Ba₂SiSe₅ (No. 8) / r²SCAN / E_f -1.41 eV atom⁻¹
RuB₂ (No. 59), biaxial ε∥ = +1%, (100) plane / MACE-MPA-0 (machine-learned potential) / E(ε) − E(0) 3.487 meV/atom / direction-averaged in-plane stress σip (positive for tension) 6.160 GPa
Cu3CdZn2Te6 (P3m1) / r²SCAN (remark: without LO-TO splitting) / maximum zone-center phonon frequency (no LO-TO splitting) 191 cm-1
BeCd₃S₃Se (No. 156), under an applied pressure of 1 GPa / r²SCAN (remark: without LO-TO splitting) / maximum zone-center phonon frequency (no LO-TO splitting) 546 cm-1
CuAlTe₂ (No. 160), [11̄00] axis strained uniaxially by +4.5% / r2SCAN-L / mean density of states in a window of roughly ±0.2 eV centred on EF 0.104 states/eV per atom / E(ε) − E(0) 9.634 meV/atom / σ_uniaxial (tensile > 0) 2.640 GPa
perovskite KMgF₃, [001], [110] shear strain component = +1.12% / r²SCAN / lowest zone-centre optic mode frequency (negative when imaginary) 161.3 cm-1 / average lattice thermal conductivity at 300 K 7.790 W m-1 K-1 / isotopically pure lattice thermal conductivity κ_pure at 300 K, averaged over x, y and z 7.862 W m-1 K-1 [observed: unstrained KMgF3 (Pm-3m): thermal conductivity = 10 W/(m K) (295 K)]
Na₂S₃ (No. 43) / PET-OMat-S (machine-learned potential) / shear modulus (VRH average) 5.93 GPa / Hill-averaged Young's modulus 15.77 GPa / Hill-averaged Poisson ratio 0.330 / longitudinal sound velocity vl (polycrystalline) 3.659 km s⁻¹ / polycrystalline transverse sound velocity 1.842 km s⁻¹ / Debye temperature derived from elastic moduli 205.0 K
CdHgZn₂Se₄ (No. 111) / MS2 (remark: doubtful: it includes the strain energy of another functional's geometry) / E_f -0.50 eV atom⁻¹
Sn₃O₄ (No. 14), biaxial ε∥ = +2.4%, (100) plane / r2SCAN+rVV10 / a-axis length 8.029 Å / b lattice parameter 4.962 Å / c lattice constant 5.887 Å / density 5.972 g/cm3 / ⟨dNN⟩ 2.075 Å / d_min(O–first shell) 2.060 Å
NbPtAg₄ (No. 216), in the unit cell of NbPtCu₄ / GGA-PBEsol / lowest zone-centre optic mode frequency (negative when imaginary) -77.38 cm-1
Mg₆SSe₂Te₃ (No. 6), biaxial ε∥ = +1.2%, (100) plane / r²SCAN / volume 29.4 Å³/atom
ErCoCu (No. 74) / PET-OMat-S (machine-learned potential) / E_f -0.21 eV atom⁻¹
Al₃B₂As₅ (No. 160) / GGA-PBEsol (remark: without LO-TO splitting) / maximum zone-center phonon frequency (no LO-TO splitting) 653 cm-1
Sc₃Pb (No. 194) / GGA-PBEsol (remark: without LO-TO splitting) / maximum zone-center phonon frequency (no LO-TO splitting) 239 cm-1
BaCaCdAs₂ (No. 36) / GW (G₀W₀@r2SCAN) / calculated direct gap Eg,dir 1.335 eV
BaCaAg4S4 (C2/m) / SOGGA (remark: doubtful: it includes the strain energy of another functional's geometry) / alloy formation enthalpy from the P3̄m1 parent compounds CaAg₂S₂ and BaAg₂S₂ 20.86 meV/atom
BaPdSbO6 (P312) / GGA-PBEsol / E_f -1.41 eV atom⁻¹
In₃Al₃P₂Sb₄ (No. 156) / r²SCAN / a-axis length 4.335 Å / c lattice constant 21.43 Å / density 4.638 g/cm3 / ⟨dNN⟩ 2.591 Å / d_min(Al–first shell) 2.382 Å / longest Al bond length in the first coordination shell 2.685 Å
Cd₄BeTe₅ (No. 160), uniaxially strained by +2% along [0001], zero transverse strain / HISS+SOC / calculated direct gap Eg,dir 1.600 eV
AlInGa₂N₂As₂ (No. 6) / r²SCAN / a-axis length 5.912 Å / b lattice parameter 3.666 Å / c lattice constant 6.381 Å / density 5.513 g/cm3 / ⟨dNN⟩ 2.109 Å / interaxial angle β in the conventional cell 91.22 degrees
CdZn₃SSe₃ (No. 156) / DD-RSH-CAM / calculated direct gap Eg,dir 2.367 eV
SrCdO2 (Pnma) / r2SCAN+D4 / volume 15.0 Å³/atom
MgAgAl (Cmcm), on the lattice of MgCuAl / r²SCAN / ⟨dNN⟩ 2.618 Å / average of the 11 shortest interatomic distances from the Ag site 2.751 Å
Pt₄I₅Br₃ (No. 1) / GGA-PBEsol (remark: doubtful) / mean high-frequency relative permittivity 10.43 / direction-averaged n(0) 3.229